Within SCAN, TaSiC₂ (No. 160) is found to have a density of states within about 0.2 eV of the Fermi energy of 0.373 states/eV per atom and a mean Fermi velocity ⟨vF⟩ of 3.711 10⁵ m/s.

Mg6S4TeSe (P3) (-3.6% biaxial strain in the (0001) plane) was studied in PET-OMat-S (machine-learned potential), where its mean atomic volume equals 24.3 Å3/atom.

RbCl₃ (No. 139) was studied in PET-MAD-S 1.6 (machine-learned potential) (remark: doubtful: it relaxed to a cell whose proportions differ from the given one's by over 8%), where its mean atomic volume equals 29.4 Å3/atom.

Within LDA+U, Cd₃Ge₂MgO₆ (No. 99) is found to have a mean atomic volume of 13.5 Å3/atom.

rutile germania (No. 136) (+1.6% uniaxial strain along [100], other dimensions held) was studied in DFT-PBEsol, where its static dielectric constant equals 14.7. When unstrained GeO2 (P42/mnm) is measured, the static permittivity is 14.5 (single crystal, in the basal plane, infrared reflectance).

Within PW91, HfNb₃O₈ (No. 166) is found to have a density of states within about 0.4 eV of the Fermi energy of 0.567 states/eV per atom.

Within optB88-vdW, 1T-tin diselenide is found to have a mean atomic volume of 27.4 Å3/atom. Experimentally, it has a volume of 25.74 Å³/atom (diffraction).

Cd2AlIn3O8 (R-3m) was studied in HSE06@PBE, where its calculated VBM–CBM gap equals 2.47 eV.

WMo3S6Se2 (P-6m2) (+2.25% uniaxial strain along [11-20]) was studied in GFN1-xTB (tight binding), where its direction-averaged hole mass mh (harmonic mean) equals 1.165 mₑ, its elastic strain energy equals 3.956 meV/atom and its uniaxial stress (tension positive) equals 3.042 GPa.

A nanosheet of Cd₂ZnCl₆ (on the lattice of Mg2ZnCl6) was studied in PBE+D3(BJ), where its E_vac − E_VBM equals 7.63 eV.

FeCo₃ (No. 221) was studied in r²SCAN+rVV10, where its mean atomic volume equals 10.9 Å3/atom.

Within DFT-PBE, zircon-type lutetium orthovanadate (+4.5% uniaxial strain along [001], other dimensions held) is found to have a frequency of the lowest Γ-point optical mode (negative values denote imaginary frequencies) of 72.69 cm⁻¹.

AgCo2Sn (F-43m) was studied in DFT-PBE, where its density of states within about 0.2 eV of the Fermi energy equals 1.375 states/eV per atom, its mean Fermi velocity ⟨vF⟩ equals 2.125 10⁵ m/s, its spin polarisation of the electronic states near the Fermi level equals -72.60 % and its maximum local spin moment equals 1.623 μB.

Within PET-OMAD-S (machine-learned potential), Y₂AlP₃ (No. 187) is found to have a frequency of the lowest Γ-point optical mode (negative values denote imaginary frequencies) of 68.21 cm⁻¹.

Within DFT-PBEsol, K5CuSe3 (P-62m) is found to have a mean atomic volume of 34.6 Å3/atom.

Within r²SCAN+rVV10, MnFeC₂O₆ (No. 148) is found to have a mean atomic volume of 9.8 Å3/atom.

Within DFT-PBE, HfTa₂Nb₂N₅ (No. 107) (+1.5% biaxial strain in the (001) plane, other dimensions held) is found to have a mean in-plane stress σ∥ (positive = tensile) of 11.13 GPa.

Li₂Mn₂CoO₈ (No. 12) (+1% biaxial strain in the (001) plane) was studied in DFT-PBEsol (remark: doubtful), where its longest O–X distance (X = first-shell neighbor) equals 1.970 Å and its lattice strain Δd/d0 of the (001) planes equals -1.028 %.

Within DFT (LDA), SnPbSeTe (Pm) (remark: doubtful: it includes the strain energy of another functional's geometry) is found to have a heat of formation of -0.34 eV per atom.

Within optB88-vdW, platinum (No. 225) is found to have a mean atomic volume of 15.8 Å3/atom. As measured, it has a volume of 15.09 Å³/atom (diffraction).

Within PET-MAD-S 1.6 (machine-learned potential), ZrTi₂Ta₂N₅ (No. 160) is found to have a mean atomic volume of 10.5 Å3/atom.

ScBa2NbO6 (P4/mmm) (-0.8% biaxial strain in the (001) plane) was studied in DFT (LDA), where its mean atomic volume equals 13.4 Å3/atom.

Within DFT-PBE, ScGaAlN₃ (No. 156) (+3.6% shear strain between [1-100] and [11-20]) is found to have an average electron effective mass of 0.46 mₑ.

Within DFT-PBEsol, B1 magnesium selenide is found to have a compression modulus of 65 GPa. Experimentally, it has a bulk modulus of 62.8 GPa (powder, energy-dispersive X-ray diffraction under pressure).